Calculated properties

monoclinic Se8 Sn3 Ta1 (space group #12), two-dimensional crystal, 1 ML | DFT-LDA | work function: 5.72 eV
CdI2-type stannic selenide, two-dimensional crystal, N = 3 layers | HSE06@PBE | electron affinity: 5.11 eV [lab value: SnSe2 (P-3m1): electron affinity 5.18 eV (n-type)]
rhombohedral Al2 N5 Sc2 Y1 (space group #166) | DFT (PBEsol) | theoretical widest gap near the Fermi level: 0.318 eV | theoretical gap between filled and empty levels: 0.318 eV
monoclinic yttrium orthotantalate (space group #4), (100)-oriented surface, film thickness 15.3 Å | HSE06@PBE | theoretical smallest direct gap: 4.766 eV [lab value: bulk YTaO4 (C2/c): band gap 5.0 eV (transmittance)]
NiO (space group Fm-3m) | optB86b-vdW (remark: not the ground state) | spin polarisation near the Fermi level: -14.50 %
monoclinic Bi1 In1 Sc2 Te6 (space group #6) | PBE+D3(BJ) | energy of formation: -0.70 eV per atom
TiHfCN (space group R3m) | PET-MAD-S 1.6 (machine-learned potential) | energy of formation: -1.57 eV per atom
TiSb2 (space group I4/mcm), neutral Sb vacancy, 24-atom cell, Ti-rich | r2SCAN meta-GGA | defect formation energy: 1.59 eV
rhombohedral ordered LiCl$_{0.5}$I$_{0.5}$ (space group #166) | HSE06 hybrid DFT | theoretical widest gap near the Fermi level: 4.402 eV | theoretical gap between filled and empty levels: 4.402 eV
tetragonal Ca2 F6 Sr1 (space group #139), (100)-oriented surface, film thickness 7.8 Å | PBE+D3(BJ) (remark: doubtful: it includes the strain energy of another functional's geometry) | surface energy: 0.74 J/m²
monoclinic Cd2 Cl6 Hg1 (space group #12), two-dimensional crystal, N = 2 layers | PBE+D3(BJ) | cleavage energy: 0.20 J/m²
orthorhombic Al1 Pd2 (space group #62), (010)-oriented surface, film thickness 6.2 Å | DFT (PBE) | mean distance to the nearest neighbour: 2.537 Å | distance between the film's outermost nuclei: 4.077 Å | shortest distance between two atoms: 2.507 Å